Computed values

SevenNet-l3i5 (machine-learned potential) gives Ta2V3C5 [P-6m2] a K_0 of 270 GPa.
DFT-PBE predicts that hexagonal VSi2 has a K_0 of 175 GPa. Measurements on it find a bulk modulus of 167.2 GPa (single crystal, Hill average of measured single-crystal elastic constants).
r²SCAN+rVV10 predicts that Pb2HfTiO6 [P4mm] has a K_0 of 134 GPa.
rev-vdW-DF2 predicts that B3 ZnO has a K_0 of 137 GPa. Experimentally, ZnO (zincite, P63mc) has a bulk modulus of 138.9 GPa (polycrystal, 298 K, isothermal, 99% dense, ultrasonic interferometry).
GFN1-xTB (tight binding) predicts that SnSi9 [R3m] has a K_0 of 79 GPa.
PBE+D3(BJ) gives BiSbSe3 [C2/m] a K_0 of 40 GPa.
DFT-PBEsol gives Ti2Al3C4 [P63/mmc] a K_0 of 203 GPa.
PET-MAD-S 1.6 (machine-learned potential) gives MgPt3N3F3 [Pm] a K_0 of 100 GPa.
MACE-MPA-0 (machine-learned potential) predicts that CoAgAl [I4mm] has a K_0 of 119 GPa.
PBE+D3 predicts that MgTe [Fm-3m] (started as rocksalt) has a K_0 of 50 GPa.
MACE-MPA-0 (machine-learned potential) predicts that InAl4Sb5 [R3m] has a K_0 of 49 GPa.
MACE-MPA-0 (machine-learned potential) predicts that AlRhCo2 [R-3m] has a K_0 of 177 GPa.